Computed values

## N4Ti6Zn (Cmcm, orthorhombic), neutral nitrogen vacancy
r2SCAN results
vacancy-induced change in total magnetic moment: 0.00 Bohr magnetons

## CaNi10Zn19 (P-1, triclinic)
r2SCAN results
E_form: -0.2 eV atom⁻¹

## GdI6Li3 (C2/m, monoclinic)
r2SCAN results
remark: the magnetic order is undecided
largest local moment: 7.00 Bohr magnetons
μ0M: 0.23 T
energetic preference for ferromagnetism over the lowest-lying alternative ordering: 0.0 meV per magnetic atom

## AsInSe3 (R3m, rhombohedral)
r²SCAN+rVV10 results
calculated band gap: 0.8 eV

## O48PtSi23 (Cmmm, orthorhombic)
r²SCAN0 results
E_form: -2.9 eV atom⁻¹

## Cu5NO5 (P-1, triclinic)
r²SCAN+U+rVV10 results
calculated band gap: 1.0 eV

## Ga5In7S18 (Cm, monoclinic)
HSE06 results
calculated smallest direct gap: 2.69 eV

## Ca16CoO64Y31 (R-3m, rhombohedral)
HSE06 results
calculated band gap: 4.6 eV

## C2NbNp (R-3m, rhombohedral)
r2SCAN results
D_calc: 11.21 g/cm3
signed distance to the hull of all other phases (positive above): -50 meV atom⁻¹
E_coh: 7.04 eV atom⁻¹
DOS at EF: 0.45 per eV per atom

## Ba2FNi8O31Sr2V8 (P1, triclinic)
r²SCAN+U results
E_form: -2.3 eV atom⁻¹

## As2BaZn2 (P-3m1, trigonal)
G0W0 with spin-orbit coupling results
calculated band gap: 0.9 eV
expt.: As2BaZn2 (tetragonal ThCr2Si2-type (beta), I4/mmm): band gap = 0.23 eV (ceramic, four-probe dc conductivity)

## SrY3Si4 (Cmcm)
r²SCAN+rVV10 results
average vacancy-set energy: 1.79 eV

## Ba6CsO21Zr7 (R-3, rhombohedral)
r2SCAN results
D_calc: 6.12 g/cm3
signed distance to the hull of all other phases (positive above): 29 meV atom⁻¹
E_coh: 6.64 eV atom⁻¹
DOS at EF: 0.33 per eV per atom

## Cd2ClP (211) surface (I-42d, tetragonal)
r2SCAN results
surface formation energy: 0.4 J m-2

## BC7K (Pmmm, orthorhombic)
r2SCAN results
remark: with most of the surface rearranged
area-weighted mean surface energy from the Wulff construction: 0.86 J m-2
Wulff area ratio A_{hkl}/A_total for the dominant form: 70 %
Wulff shape flatness: 6.69
elongation of the equilibrium crystal habit: 1.08
sphericity of the equilibrium crystal shape: 0.55
formation energy of a 5 nm nanoparticle: 0.029 eV atom⁻¹

## AlCrMn2 (Fm-3m, cubic)
r2SCAN results
compression modulus: 90 GPa